DFT results

* Hg3STe2 in C2, Sb_Te, site fraction 1/8: HSE06 hybrid DFT calculated largest gap near EF 0.938 eV, calculated ε(lowest unoccupied) − ε(highest occupied) 0.000 eV
* InNbO4 in P2/c: r2SCAN meta-GGA atomic volume 12.1 Å3/atom; vs measured: volume 11.96 Å³/atom (diffraction)
* Co7Cu in R-3m: DFT (PBEsol) DOS within ~0.4 eV of EF 1.058 states/eV per atom, spin polarisation near the Fermi level -58.41 %, maximum local spin moment 1.644 Bohr magnetons
* CuAl2-type FeGe2, Rh_Ge, site fraction 1/16: r2SCAN+rVV10 (remark: doubtful: it includes the strain energy of another functional's geometry) substitutional energy 0.10 eV
* InAl2BAs4 in R3m: r2SCAN meta-GGA lattice constant a 3.950 Å, unit cell dimension c 39.09 Å
* FePtCu in Imm2, (100) surface, 5.4 Å film: AM05 DOS within ~0.2 eV of EF 0.729 states/eV per atom, maximum local spin moment 3.104 Bohr magnetons
* β-KSiH3, neutral V_Si, supercell size: 40 atoms, reference: pure elements: r2SCAN meta-GGA E_form 1.15 eV
* CsNaZnS2, slab cut parallel to the (001) plane, approximately 8 Å thick, indexed in the ordered unit cell, with O on the outermost S sites: HSE06 hybrid DFT electron affinity 1.29 eV